Computed values

## ruthenium germanide (Ru5Ge) (No. 10), under uniaxial strain of +2% in the [010] direction, other dimensions fixed
r2SCAN+SOC results
density of states within about 0.2 eV of the Fermi level: 1.051 states/eV per atom
energy relative to the unstrained cell: 6.650 meV/atom
uniaxial stress, positive in tension: 7.588 GPa

## lithium indium oxide (LiInO2) (No. 166)
DFT (PBEsol) results
lowest optical phonon at the zone centre (negative if imaginary): 111.4 cm⁻¹
mean electronic relative permittivity: 4.153
long-wavelength refractive index (mean over directions): 2.038
birefringence (extraordinary less ordinary index): -0.180

## vanadium tungsten gallium carbide (V3WGa2C2) (No. 156)
r2SCAN+SOC results
energy of formation: -0.46 eV/atom

## HgSiPH (No. 156)
DFT-LDA results
volume: 19.2 Å³/atom

## scandium magnesium silicide (Sc2MgSi2) (No. 127), in the Sc2AlSi2 lattice
SG4 results
remark: doubtful
density of states within about 0.2 eV of the Fermi level: 0.381 states/eV per atom

## sodium cadmium phosphide (NaCdP) (No. 194)
vdW-DF results
remark: without LO-TO splitting
top optical phonon: 261 cm-1

## InGa4P3As2 (I-4m2)
DFT (PBEsol) results
elastic constant C13: 54.42 GPa
elastic constant C33: 116.7 GPa
elastic constant C44: 53.29 GPa
Poisson's ratio (Hill average): 0.258
Vickers hardness (empirical estimate): 6.497 GPa
longitudinal speed of sound in a polycrystal: 5.250 km/s

## Ti4PdHg (P4/mmm)
HSE06 hybrid DFT results
bulk modulus: 140 GPa

## actinium oxide (Ac2O3) (No. 164)
DD-r2SCANH results
theoretical smallest direct gap: 6.194 eV

## intermetallic ZrNiCu4 (No. 216)
r2SCAN-L results
remark: doubtful: it includes the strain energy of another functional's geometry
energy of formation: -0.15 eV/atom

## Sr2YScPt4Zn2 (C222)
HSE06 hybrid DFT results
energy of formation: -0.95 eV/atom

## Ag2AsS3 (No. 44), -4.5% (100) biaxial strain
DFT (PBEsol) results
remark: without LO-TO splitting
top optical phonon: 378 cm-1

## magnesium calcium zinc oxide (MgCaZn3O5) (No. 44)
r2SCAN+D3(BJ) results
theoretical band gap: 1.90 eV

## Ge4AsP3 (No. 107)
DFT (PBEsol) results
volume: 18.1 Å³/atom

## magnesium scandium carbide (Mg2Sc6C) (No. 225)
DFT (PBEsol) results
density of states within about 0.2 eV of the Fermi level: 1.323 states/eV per atom
shear modulus (Hill average): 27.76 GPa
Young's modulus (Hill average): 72.62 GPa
elastic constant C11: 74.89 GPa
elastic constant C12: 57.12 GPa
elastic constant C44: 56.63 GPa

## A15 V3Ir, uniaxial strain ∥ [001]: +1.5%
r2SCAN+SOC results
volume: 13.6 Å³/atom
experiment: unstrained V3Ir (Pm-3n): volume = 13.70 Å³/atom (diffraction)

## Hf3SSe4Te (No. 156), uniaxial strain ∥ [11-20]: +1%
rVV10 results
lowest optical phonon at the zone centre (negative if imaginary): 17.73 cm⁻¹

## cesium scandium selenide (CsScSe2) (No. 160)
DFT (PBEsol) results
elastic constant C33: 94.72 GPa
elastic constant C44: 23.31 GPa
Poisson's ratio (Hill average): 0.258
longitudinal speed of sound in a polycrystal: 3.875 km/s
transverse speed of sound in a polycrystal: 2.213 km/s
elastic Debye temperature: 241.1 K

## MgCu3B (Pm-3m)
MACE-MPA-0 (machine-learned potential) results
shear modulus (Hill average): 35.86 GPa
Young's modulus (Hill average): 96.01 GPa
elastic constant C11: 223.2 GPa
elastic constant C12: 37.09 GPa
elastic constant C44: 16.50 GPa
Poisson's ratio (Hill average): 0.339

## InSbS4 (No. 10), uniaxial strain ∥ [010]: -0.5%
HSE06+D3 results
remark: without LO-TO splitting
top optical phonon: 361 cm-1

## molybdenum tin germanide (Mo6SnGe) (No. 200)
DFT-LDA results
energy of formation: -0.10 eV/atom

## intermetallic AuAgIn4 (No. 123)
HSE06 hybrid DFT results
theoretical band gap: 0.00 eV

## In3BP4 (Amm2)
HSE06 hybrid DFT results
theoretical smallest direct gap: 0.729 eV

## lanthanum titanium oxide (La4Ti3O12) (No. 148), +2.25% (0001) biaxial strain
r2SCAN meta-GGA results
energy relative to the unstrained cell: 13.11 meV/atom
mean in-plane stress, positive in tension: 7.406 GPa

## CsKNa2Te2 (P-3m1)
r2SCAN meta-GGA results
volume: 37.7 Å³/atom

## Co2As2O7 (C2/m), at 15 GPa
HSE06 hybrid DFT results
lattice constant a: 6.330 Å
lattice constant b: 8.081 Å
lattice constant c: 4.692 Å
density: 5.344 g/cm³
mean distance to the nearest neighbour: 1.724 Å

## magnesium beryllium oxide (Mg3BeO4) (No. 8)
MS0 results
hole mass (harmonic mean over directions): 1.253 m_e

## NaCu2PSe4 (No. 121)
HSE06 hybrid DFT results
mean electron mass: 0.20 m_e

## cesium potassium zinc phosphide (Cs2K2ZnP2) (No. 166), ε_biax = +1.5% in the (11-20) plane, all other strains zero
HSEsol results
theoretical band gap: 1.43 eV

## magnesium scandium tantalum oxide (Mg2ScTaO6) (No. 146)
r2SCAN meta-GGA results
remark: doubtful
mean electron mass: 1.78 m_e

## Zn2SiO4-III, +1% (010) biaxial strain
r2SCAN meta-GGA results
lowest optical phonon at the zone centre (negative if imaginary): 68.50 cm⁻¹
mean electronic relative permittivity: 2.987
long-wavelength refractive index (mean over directions): 1.728
experiment: unstrained Zn2SiO4 (willemite, R-3): refractive index = 1.69 (at 589 nm)

## indium gallium aluminum nitride (InGaAlN3) (No. 8)
SevenNet-0 (machine-learned potential) results
bulk modulus: 164 GPa